Computed values

Compound & Space group & Case & Functional & Remark & Result & observed \\
\hline
trigonal W$_2$MoNbTe$_8$ & P3m1, trigonal & at 4 GPa & rev-vdW-DF2 & - & unit-cell edge length a 3.505 Å; lattice parameter c 26.80 Å; crystallographic density D$_x$ 9.187 g/cc; mean distance to the closest neighbouring atom 2.730 Å; Te-site bond length averaged over the 3 nearest neighbours 2.730 Å & - \\
Ga2AlAs3 & Imm2 & +0.8% biaxial strain in the (001) plane & DFT (PBEsol) & - & unit-cell edge length a 4.059 Å; unit-cell edge length b 12.17 Å; lattice parameter c 5.636 Å; crystallographic density D$_x$ 4.666 g/cc; mean distance to the closest neighbouring atom 2.467 Å; shortest bond length from Al to its first coordination sphere 2.465 Å & - \\
orthorhombic Ga$_5$AlAs$_6$ & Pmm2, orthorhombic & - & DFT (PBEsol) & - & unit-cell edge length a 4.008 Å; unit-cell edge length b 12.02 Å; lattice parameter c 5.665 Å; crystallographic density D$_x$ 5.019 g/cc; mean distance to the closest neighbouring atom 2.452 Å & - \\
monoclinic ordered AlSb$_{0.25}$P$_{0.25}$As$_{0.5}$ & Pm, monoclinic & +1.5% [001] uniaxial strain & DFT (PBEsol) & - & unit-cell edge length a 7.047 Å; unit-cell edge length b 4.045 Å; lattice parameter c 7.150 Å; crystallographic density D$_x$ 3.561 g/cc; mean distance to the closest neighbouring atom 2.455 Å; shortest bond length from As to its first coordination sphere 2.453 Å & - \\
orthorhombic Li$_2$PbHfSe$_4$ & Pmm2, orthorhombic & at 3 GPa & DFT (PBEsol) & - & unit-cell edge length a 3.822 Å; unit-cell edge length b 5.387 Å; lattice parameter c 8.245 Å; crystallographic density D$_x$ 6.998 g/cc; mean distance to the closest neighbouring atom 2.661 Å; shortest bond length from Se to its first coordination sphere 2.618 Å & - \\
rhombohedral Zr$_5$SiN$_8$ & R$\bar{3}$m, rhombohedral & at 10 GPa & DFT (PBEsol) & - & unit-cell edge length a 6.309 Å; lattice parameter c 14.65 Å; crystallographic density D$_x$ 5.883 g/cc; mean distance to the closest neighbouring atom 2.009 Å; average first-shell bond length around the Zr site 2.125 Å & - \\
Ho6Tb2Fe5C12 & C2/m & - & DFT (PBE) & - & unit-cell edge length a 27.70 Å; unit-cell edge length b 3.547 Å; lattice parameter c 7.184 Å; β (conventional cell) 91.30 deg & - \\
hexagonal SrGdCu$_{10}$ & P6/mmm, hexagonal & - & DFT (PBE) & - & unit-cell edge length a 5.170 Å; lattice parameter c 8.174 Å; crystallographic density D$_x$ 7.725 g/cc; mean distance to the closest neighbouring atom 2.597 Å & - \\
Sn3Ge3N8 & R3 & - & DFT (PBEsol) & doubtful & unit-cell edge length a 10.06 Å & - \\
NdLaTe$_6$ & - & sheet & DFT (PBEsol) & - & unit-cell edge length a 4.348 Å; mean distance to the closest neighbouring atom 3.137 Å; distance between the outermost atomic planes 9.251 Å & - \\
rhombohedral Zr$_3$Ta$_5$C$_8$ & R$\bar{3}$m, rhombohedral & +0.8% [0001] uniaxial strain & DFT (PBEsol) & - & unit-cell edge length a 3.187 Å; lattice parameter c 63.32 Å; crystallographic density D$_x$ 11.40 g/cc; mean distance to the closest neighbouring atom 2.247 Å; shortest bond length from Ta to its first coordination sphere 2.228 Å; d$_{max}$ from Ta to its first coordination shell 2.240 Å & - \\
anatase TiO$_2$ & - & - & DFT (PBEsol) & - & unit-cell edge length a 3.766 Å; lattice parameter c 9.554 Å; crystallographic density D$_x$ 3.914 g/cc; mean distance to the closest neighbouring atom 1.927 Å & a = 3.76, c = 9.45 Å (C5 (anatase) type), density 3.9 g/cm³ (anatase, specific gravity) \\
NASICON-type RbSn$_2$P$_3$O$_{12}$ & - & -0.8% [0001] uniaxial strain & r2SCAN meta-GGA & - & unit-cell edge length a 8.360 Å; lattice parameter c 23.92 Å; crystallographic density D$_x$ 4.183 g/cc; mean distance to the closest neighbouring atom 1.659 Å; shortest bond length from Sn to its first coordination sphere 2.021 Å; d$_{max}$ from Sn to its first coordination shell 2.047 Å & unstrained RbSn2P3O12 (NASICON type, R-3): density 4.187 g/cm³ (single crystal, 298 K, X-ray density, single-crystal X-ray diffraction); unstrained RbSn2P3O12 (R-3): a = 8.34, c = 24.007 Å (293 K, diffraction) \\
Mo2Re2S5Se3 & Pm & -0.8% uniaxial strain along [010] & PBE+D3(BJ) & - & unit-cell edge length a 5.532 Å; unit-cell edge length b 3.126 Å; lattice parameter c 12.36 Å; crystallographic density D$_x$ 7.470 g/cc; mean distance to the closest neighbouring atom 2.422 Å; shortest bond length from Mo to its first coordination sphere 2.390 Å & - \\
tetragonal In$_5$N$_2$P$_2$As & I$\bar{4}$m2, tetragonal & +1% (001) biaxial strain & DFT (PBEsol) & - & unit-cell edge length a 3.984 Å; lattice parameter c 27.23 Å; crystallographic density D$_x$ 5.680 g/cc; mean distance to the closest neighbouring atom 2.364 Å; shortest bond length from P to its first coordination sphere 2.509 Å; d$_{max}$ from P to its first coordination shell 2.511 Å & - \\
orthorhombic LiC & Immm, orthorhombic & - & DFT (PBEsol) & - & unit-cell edge length a 3.588 Å; unit-cell edge length b 4.832 Å; lattice parameter c 5.341 Å; crystallographic density D$_x$ 1.360 g/cc; mean distance to the closest neighbouring atom 1.727 Å; shortest bond length from Li to its first coordination sphere 2.195 Å & a = 3.652, b = 4.831, c = 5.434 Å (diffraction, on the paper's own axes), density 1.3 g/cm³ (orthorhombic) \\
orthorhombic PbSiGe$_2$ & Pmm2, orthorhombic & +3% [100] uniaxial strain & DFT (PBE) & - & unit-cell edge length a 4.328 Å; unit-cell edge length b 4.240 Å; lattice parameter c 6.019 Å; crystallographic density D$_x$ 5.722 g/cc; mean distance to the closest neighbouring atom 2.568 Å; shortest bond length from Pb to its first coordination sphere 2.681 Å & - \\
hexagonal Ti$_5$Ge$_3$ & P6$_3$/mcm, hexagonal & -1% [1$\bar{1}$00] uniaxial strain & DFT (PBEsol) & - & unit-cell edge length a 7.451 Å; lattice parameter c 5.153 Å; crystallographic density D$_x$ 6.087 g/cc; mean distance to the closest neighbouring atom 2.559 Å; shortest bond length from Ti to its first coordination sphere 2.547 Å; d$_{max}$ from Ti to its first coordination shell 3.257 Å & unstrained Ti5Ge3 (Mn5Si3 type, P63/mcm): a = 7.537, c = 5.223 Å (X-ray diffraction) \\
tetragonal PbSn$_4$Se$_5$ & I4/mmm, tetragonal & - & r2SCAN meta-GGA & - & unit-cell edge length a 4.278 Å; lattice parameter c 30.26 Å; crystallographic density D$_x$ 6.457 g/cc; mean distance to the closest neighbouring atom 2.985 Å & - \\
CoSbO4 & I-4m2 & - & DFT (PBE) & - & unit-cell edge length a 3.919 Å; lattice parameter c 9.340 Å; crystallographic density D$_x$ 5.664 g/cc; mean distance to the closest neighbouring atom 1.944 Å; shortest bond length from Co to its first coordination sphere 1.896 Å; d$_{max}$ from Co to its first coordination shell 1.989 Å & - \\
tetragonal HfCoNiSi$_2$ & I$\bar{4}$m2, tetragonal & - & DFT (PBEsol) & - & unit-cell edge length a 3.688 Å; lattice parameter c 9.630 Å; crystallographic density D$_x$ 8.935 g/cc; mean distance to the closest neighbouring atom 2.356 Å; shortest bond length from Co to its first coordination sphere 2.233 Å; d$_{max}$ from Co to its first coordination shell 2.233 Å & - \\
Pb2ZrTiO6 & Pmm2 & +1% biaxial strain in the (001) plane & r2SCAN meta-GGA & - & unit-cell edge length a 4.072 Å; unit-cell edge length b 8.059 Å; lattice parameter c 4.232 Å; crystallographic density D$_x$ 7.765 g/cc; mean distance to the closest neighbouring atom 2.046 Å; shortest bond length from O to its first coordination sphere 1.765 Å & - \\
Ta$_2$GaC MAX phase & P6$_3$/mmc, hexagonal & - & DFT (PBE) & - & unit-cell edge length a 3.122 Å; lattice parameter c 13.63 Å; crystallographic density D$_x$ 12.81 g/cc; mean distance to the closest neighbouring atom 2.343 Å; shortest bond length from C to its first coordination sphere 2.183 Å; d$_{max}$ from C to its first coordination shell 2.183 Å & a = 3.1, c = 13.57 Å (MAX phase), density 13.05 g/cm³ (theoretical density from lattice parameters) \\
Ba2LaSbO6 & R-3 & - & DFT (PBEsol) & - & unit-cell edge length a 6.114 Å; lattice parameter c 14.73 Å; crystallographic density D$_x$ 6.595 g/cc; mean distance to the closest neighbouring atom 2.186 Å & - \\
CuZr & Cm & - & r2SCAN meta-GGA & - & unit-cell edge length a 6.565 Å; unit-cell edge length b 8.232 Å; lattice parameter c 5.273 Å; crystallographic density D$_x$ 7.400 g/cc; mean distance to the closest neighbouring atom 2.631 Å; β (conventional cell) 102.8 deg & CuZr (amorphous, metallic glass): density 7.33 g/cm³ \\
trigonal ordered In$_{0.75}$Ga$_{0.25}$Te$_{0.25}$Se$_{0.75}$ & P3m1, trigonal & at 2 GPa & PBE+D3(BJ) & - & unit-cell edge length a 3.968 Å; lattice parameter c 16.32 Å; crystallographic density D$_x$ 5.812 g/cc; mean distance to the closest neighbouring atom 2.624 Å; shortest bond length from Te to its first coordination sphere 2.778 Å; d$_{max}$ from Te to its first coordination shell 2.778 Å & - \\
rhombohedral ScGaO$_3$ & R32, rhombohedral & -1.2% (0001) biaxial strain & DFT (PBE) & - & unit-cell edge length a 5.138 Å; lattice parameter c 14.24 Å; crystallographic density D$_x$ 4.980 g/cc; mean distance to the closest neighbouring atom 1.999 Å; shortest bond length from O to its first coordination sphere 1.971 Å; d$_{max}$ from O to its first coordination shell 2.207 Å & - \\
orthorhombic Ga$_2$S$_3$ & Imm2, orthorhombic & - & DFT-LDA & - & unit-cell edge length a 3.613 Å; unit-cell edge length b 10.87 Å; lattice parameter c 5.186 Å; crystallographic density D$_x$ 3.842 g/cc; mean distance to the closest neighbouring atom 2.232 Å; shortest bond length from S to its first coordination sphere 2.192 Å & Ga2S3 (α): density 3.65 g/cm³ \\
cubic perovskite RbZnF$_3$ & Pm$\bar{3}$m, cubic & - & DFT (PBEsol) & - & unit-cell edge length a 4.104 Å; crystallographic density D$_x$ 4.992 g/cc; mean distance to the closest neighbouring atom 2.222 Å; shortest bond length from F to its first coordination sphere 2.052 Å; d$_{max}$ from F to its first coordination shell 2.052 Å & a = 4.11 Å (cubic perovskite, low-temperature phase) \\
hexagonal Mg$_2$In$_2$O$_5$ & P6$_3$/mmc, hexagonal & -1% (11$\bar{2}$0) biaxial strain & r2SCAN meta-GGA & - & unit-cell edge length a 3.431 Å; lattice parameter c 22.42 Å; crystallographic density D$_x$ 5.151 g/cc; mean distance to the closest neighbouring atom 2.008 Å; shortest bond length from In to its first coordination sphere 1.990 Å; d$_{max}$ from In to its first coordination shell 2.250 Å & - \\
orthorhombic Ti2WNbO8 & Immm, #71 & +3% uniaxial strain parallel to [100] & r2SCAN meta-GGA & - & unit-cell edge length a 6.014 Å; unit-cell edge length b 6.576 Å; lattice parameter c 6.742 Å; crystallographic density D$_x$ 6.233 g/cc; mean distance to the closest neighbouring atom 1.983 Å; shortest bond length from Ti to its first coordination sphere 1.980 Å & - \\
rhombohedral MoSTe & R3m, rhombohedral & +2.4% (0001) biaxial strain & PBE+D3(BJ) & - & unit-cell edge length a 3.404 Å; lattice parameter c 18.67 Å; crystallographic density D$_x$ 6.798 g/cc; mean distance to the closest neighbouring atom 2.533 Å; shortest bond length from S to its first coordination sphere 2.437 Å; d$_{max}$ from S to its first coordination shell 2.437 Å & - \\